{"compound": "Ga2AlN3", "space_group": "P63mc", "method": "GW (G0W0@PBE)", "calculated smallest direct gap [eV]": 3.850, "expt.": "Ga2AlN3 (alloy, P63mc): band gap = 4.09 eV (film, photoluminescence peak)"}
{"compound": "wurtzite aluminum monophosphide", "system": "at 1 GPa", "method": "PBEsol", "static dielectric constant": 11, "expt.": "AlP (F-43m) at ambient pressure: static permittivity = 9.8 (compilation)"}
{"compound": "α-caesium lead triiodide", "space_group": "Pm3̄m", "method": "GW (G0W0@LDA)", "calculated smallest direct gap [eV]": 1.986}
{"compound": "c-hafnium(IV) oxide", "method": "PBEsol", "remark": "doubtful", "elastic constant C12 [GPa]": 110.4, "Poisson's ratio (Hill average)": 0.307, "longitudinal speed of sound in a polycrystal [km/s]": 6.261, "expt.": "HfO2 (phase not stated): Poisson's ratio = 0.2"}